DFT results

compound & space group & functional & cell volume per atom [Å^3/atom] & observed \\
\hline
NaS & P1̄ & r2SCAN meta-GGA & 24.3 & NaS (R-3m): volume 26.23 Å³/atom (diffraction) \\